{"formula": "BaPtWO6", "sg": "P312", "xc": "vdW-DF-C09", "volume [Å³ per atom]": 15.2}
{"formula": "BaPtPb3", "sg": "I4mm", "xc": "r2SCAN", "formation energy [eV per atom]": -0.59}
{"formula": "VRh", "sg": "Pm-3m", "xc": "optPBE-vdW", "volume [Å³ per atom]": 14.2, "experiment": "VRh (P4/mmm): volume = 13.58 Å³/atom (diffraction)"}
{"formula": "CaS2 (calcium disulfide)", "sg": "Cmcm", "xc": "r2SCAN", "formation energy [eV per atom]": -1.48}
{"formula": "Pb2SnSTe2", "sg": "P3m1", "case": "under biaxial strain of -1.6% in the (0001) plane", "xc": "HSE06", "volume [Å³ per atom]": 30.6}
{"formula": "MgV2O2F8", "sg": "C2/m", "xc": "SevenNet-l3i5+D3(BJ) (machine-learned potential)", "volume [Å³ per atom]": 14.7}
{"formula": "Ca2RuN2", "sg": "I4/mmm", "xc": "PBEsol", "formation energy [eV per atom]": -0.65}
{"formula": "CaTaIr2Al", "sg": "I-4m2", "xc": "r²SCAN+D3(BJ)", "formation energy [eV per atom]": -0.71}